DFT results

When a neutral vacancy on the Pt sublattice (site 2 of 3) in Ca₂Pt₄ZnSi₃ (P-4m2) (supercell size: 40 atoms, reference: pure elements) is calculated with SOGGA (remark: doubtful: it includes the strain energy of another functional's geometry), the formation energy is 1.94 eV.

When a (010) film of InSn5 (about 14 Å thick ({110} on the underlying tetragonal axes), with Si for the outermost Sn) is calculated with PBEsol, the work function is 4.83 eV.

We ran r²SCAN on Zr at the W position in tungsten hemiboride (W₂B) (I4/mcm) (sublattice concentration 1/16) and found that its lattice constant a is 5.588 Å, its lattice constant c is 4.791 Å, its mean distance from the doped site to its 15 nearest neighbours is 2.810 Å and its change in volume per atom is 1.647 %.

We ran r²SCAN on Ru at the Co position in Mn₂Fe₅Co (I4/mmm) (sublattice concentration 1/4) and found that its density of states within about 0.4 eV of the Fermi level is 0.817 states/eV per atom, its spin polarisation near the Fermi level is -57.93 %, its net spin moment of the cell is 89.67 μB and its largest spin moment on one atom is 3.463 μB.

We ran r²SCAN on the (10-10) face of Cd₆S₂Se₃Te (P31m) (slab thickness = 6.4 Å) and found that its ionization energy is 6.00 eV.

When a nanosheet of InSbSe₃ is calculated with HSEsol, the ionization energy is 5.46 eV.

We ran PBEsol on the (110) face of IrRhCoAl₃ (P4mm) (slab thickness = 8.3 Å) and found that its density of states within about 0.2 eV of the Fermi level is 0.532 states/eV per atom, its spin polarisation near the Fermi level is -17.92 % and its largest spin moment on one atom is 0.364 μB.

When ordered VSe₀.₅S₀.₅ (Pmc2₁) is calculated with r²SCAN, the theoretical band gap is 0.00 eV.

When a nanosheet of InSiTe₃ (P-31m) (1 monolayer) is calculated with HSE12s, the theoretical smallest direct gap is 1.511 eV.

When CaIr₂Zn₄ (I4/mmm) is calculated with HSE06, the theoretical band gap is 0.00 eV.

We ran HSE06 on Ag2HgGeS3Se (Cm) and found that its formation energy is -0.31 eV/atom.

We ran LDA on B1 baria and found that its shear modulus (Hill average) is 39.63 GPa, its Young's modulus (Hill average) is 103.1 GPa, its elastic constant C11 is 153.5 GPa, its elastic constant C12 is 52.56 GPa, its elastic constant C44 is 33.68 GPa and its Poisson's ratio (Hill average) is 0.301. Experiment gives BaO (Fm-3m) a shear modulus of 36 GPa (298 K), a C11 of 126.14 GPa (rock salt, 298 K), a C12 of 50 GPa, a C44 of 34 GPa (single crystal, single-crystal ultrasonics) and a Poisson's ratio of 0.297 (rock salt, 298 K, adiabatic, Hill average of single-crystal constants, ultrasonic pulse).

When the (11-20) surface of Ti6GaC (R-3) (3.9 Å film) is calculated with r²SCAN, the theoretical band gap is 0.00 eV.

We ran HISS on the neutral B interstitial in Nb₅Si₄ (P6₃/mcm) (36-site supercell) and found that its density of states within about 0.4 eV of the Fermi level is 0.417 states/eV per atom.

We ran HSE06 on tristrontium diarsenide (Sr₃As₂) (Immm) and found that its volume is 40.4 Å³/atom.

When LaCu2Au (Cmcm) is calculated with PBEsol, the volume is 19.5 Å³/atom.

When the (001) surface of Ba4AgGe (C2/c) (6.2 Å film) is calculated with r2SCAN+SOC (remark: doubtful: it includes the strain energy of another functional's geometry), the surface energy is 0.26 J/m2.

We ran HSE06 on YAgTe₂ (P-3m1) and found that its volume is 28.8 Å³/atom.

When BaAgSn (P4/nmm) is calculated with PBEsol+SOC (remark: without LO-TO splitting), the highest zone-center phonon frequency is 139 cm-1.

We ran vdW-DF2 on ordered Na₀.₂₅Li₀.₇₅AuBr₂ (R-3m) and found that its theoretical band gap is 2.52 eV.

We ran PBEsol on In substituting for Sn (next to 4 Au and 2 Sb) in AuSn3Sb2 (I4/mmm) (1 in 15) and found that its substitution energy is 0.05 eV.

We ran PBEsol on the (110) face of CoSn₄ (Ccce) (slab thickness = 10.9 Å) and found that its surface energy is 0.79 J/m2.

We ran r2SCAN+rVV10 on a neutral S vacancy (site 2 of 4) in ZrWMo2S8 (P-6m2) (36-atom cell) and found that its density of states within about 0.4 eV of the Fermi level is 0.155 states/eV per atom.

When a neutral vacancy on the La sublattice in MgLa₂Pt₃Sn₄ (P-4m2) (30-site supercell) is calculated with HSE06, the density of states within about 0.4 eV of the Fermi level is 0.381 states/eV per atom.